Simulation summary

* AsVO4 [Cmcm, no. 63]: SevenNet-0 (machine-learned potential) volume per atom 12.5 Å³/atom
* KLiTaNbO6 [R3, no. 146], strontium dopant on a potassium site, substituted fraction x = 1/4: PBEsol lattice parameter a 5.551 Å, c-axis length 13.86 Å, avg. dopant–NN distance (12 neighbors) 2.749 Å, relative change in volume per atom -0.780 %
* SnGeSi4 [P3m1], (11-20) surface, 6.1 Å film, hydrogen-capped: PBE ionisation energy 4.83 eV
* spinel ZnIn2O4: SevenNet-l3i5 (machine-learned potential) heat of formation -1.52 eV/atom
* alpha-quartz SiO2 [P3121]: SevenNet-0 (machine-learned potential) volume per atom 13.4 Å³/atom; vs experiment: volume = 12.58 Å³/atom (298 K, diffraction)
* willemite-II Si3N4, selenium dopant on a nitrogen site, substituted fraction x = 1/16: PBEsol (remark: doubtful) total magnetic moment per cell 0.125 Bohr magnetons, largest on-site spin moment 0.003 Bohr magnetons
* bronze-phase TiO2: PBEsol calculated energy gap 2.77 eV; vs experiment: band gap = 3.0 eV (TiO2 (B), n-type)
* Ga3Al2AsSb4 [Imm2, no. 44]: LDA (remark: doubtful: the gap is so narrow that the bands may be inverted) hole effective mass (harmonic mean over directions) 0.058 m0
* Ba2CaPbNb4O12 [I4/mmm]: PBEsol (remark: doubtful: the cell and its end members may not have kept one structure) ΔE_mix vs. P4/mmm BaCaNb2O6 and P4/mmm BaPbNb2O6 1.350 meV per atom
* CdHgTe2 [R3m], (11-20) surface, 6.9 Å film: PBEsol surface energy 0.24 J m⁻²
* epsilon-TaN [P-62m, no. 189], (10-10) slab, slab thickness = 12.0 Å: PBE (remark: doubtful: it includes the strain energy of another functional's geometry) surface energy 2.72 J m⁻²
* SbBr3 [C2/m, no. 12]: LDA heat of formation -0.99 eV/atom; vs experiment: SbBr3 (phase not stated): formation enthalpy = -59.9 kcal/mol (298 K)
* Ta2NbN3 [Amm2, no. 38], chlorine dopant on a nitrogen site (next to 2 Nb and 4 Ta), substituted fraction x = 1/15: LAK density of states within about 0.4 eV of the Fermi energy 0.190 states/eV per atom
* Au2PbP2 [Cmcm, no. 63]: PBE density of states within about 0.4 eV of the Fermi energy 0.325 states/eV per atom
* TiNbO4 [Cmmm, no. 65]: PBEsol density of states within about 0.2 eV of the Fermi energy 0.559 states/eV per atom
* As2Te3 [C2/m, no. 12]: PBE+D3(BJ) heat of formation -0.01 eV/atom; vs experiment: formation enthalpy = -37.7 kJ/mol (monoclinic, 298.15 K)
* GeTiO3, 2D slab: PBEsol lattice parameter a 4.988 Å, thickness t measured between outermost atomic centres 4.066 Å
* RuIr [P4/mmm, no. 123], (110) slab, slab thickness = 5.7 Å: LDA (remark: doubtful: it includes the strain energy of another functional's geometry) surface energy 3.74 J m⁻²
* Hg2Zn3SeTe4 [Imm2], (010) surface, 4.3 Å film: PBE+D3 ionisation energy 4.86 eV
* B1 HfN: LDA VRH Poisson's ratio 0.255, longitudinal sound velocity vl (polycrystalline) 6.202 km/s, polycrystalline transverse sound velocity 3.557 km/s, Debye characteristic temperature from elastic data 527.1 K; vs experiment: Poisson's ratio = 0.25 (cubic), Debye temperature = 421 K (calorimetric)
* Ag2CuIn [P3m1, no. 156], (11-20) slab, slab thickness = 4.5 Å: r2SCAN work function 4.47 eV
* PbFCl-type ZrOS, (100) slab, slab thickness = 19.9 Å: r2SCAN+D3(BJ) surface energy 1.25 J m⁻²
* MgFeF4, (100)-oriented slab, ~10 Å thick ({110} of the parent tetragonal lattice), outermost F replaced by Br: PBEsol density of states within about 0.2 eV of the Fermi energy 0.577 states/eV per atom, spin polarization ratio near the Fermi energy -88.69 %, largest on-site spin moment 3.366 Bohr magnetons
* Pd [Fm-3m], (001) surface, 9.7 Å film: PBEsol surface energy 1.92 J m⁻²; vs experiment: Pd (fcc, Fm-3m): mean surface energy = 2.1 J/m²